Simulation summary

Crystal	Symmetry	Case	expt.	Theory	Result
Ag2HfS6Sc2	P-31m, trigonal	electron transport	-	HSE06 + spin-orbit coupling	absolute Seebeck coefficient S(T = 300 K) at doping level N = 1e+18 cm⁻³ -564 uV/K; absolute Seebeck coefficient S(T = 300 K) at doping level N = 1e+19 cm⁻³ -367 uV/K; absolute Seebeck coefficient S(T = 300 K) at doping level N = 1e+20 cm⁻³ -181 uV/K; absolute Seebeck coefficient S(T = 300 K) at doping level N = 1e+21 cm⁻³ -51 uV/K
MoSi2-type CuHf2	I4/mmm, tetragonal	Hf 4f core electrons, reference: hafnium, in space group 194	-	r2SCAN	core-level binding energy referenced to the Fermi level 14.13 eV; BE shift -0.07 eV; core-level shift in the initial-state approximation -0.15 eV; final-state contribution to the core-level shift 0.08 eV
Ca2O6TiZr	P21/c, monoclinic	p-type conduction	-	r2SCAN + spin-orbit coupling	absolute Seebeck coefficient S(T = 900 K) at doping level N = 1e+18 cm⁻³ 923 uV/K; absolute Seebeck coefficient S(T = 900 K) at doping level N = 1e+19 cm⁻³ 725 uV/K; absolute Seebeck coefficient S(T = 900 K) at doping level N = 1e+20 cm⁻³ 527 uV/K; absolute Seebeck coefficient S(T = 900 K) at doping level N = 1e+21 cm⁻³ 330 uV/K
F3In2	C2/m, monoclinic	-	-	r2SCAN	ν of the strongest IR band 260 1/cm; maximum IR mode intensity 331 km/mol; total infrared absorption intensity 1767 km/mol; highest polar LO phonon frequency 419 1/cm
strontium scandate	Cmcm, orthorhombic	at 300 kelvin	-	r2SCAN	50% thermal conductivity accumulation frequency 88 1/cm; 90% thermal conductivity accumulation frequency 252 1/cm
CaGaLaO4	Pnma, orthorhombic	-	CaGaLaO4 (Pna21): volume 15.49 Å³/atom (diffraction)	r2SCAN	average volume per atom 15.5 Å³/atom
CdO	Pm-3m	electrons	-	HSE06 + spin-orbit coupling	absolute Seebeck coefficient S(T = 900 K) at doping level N = 1e+18 cm⁻³ -16 uV/K; absolute Seebeck coefficient S(T = 900 K) at doping level N = 1e+19 cm⁻³ -19 uV/K; absolute Seebeck coefficient S(T = 900 K) at doping level N = 1e+20 cm⁻³ -39 uV/K
InS4Sc2	Fd-3m, cubic	-	-	r2SCAN	square root of the per-axis mean-square displacement (MSD) of Sc at 298 K 0.103 angstrom; square root of the per-axis mean-square displacement (MSD) of In at 298 K 0.103 angstrom; square root of the per-axis mean-square displacement (MSD) of S at 298 K 0.102 angstrom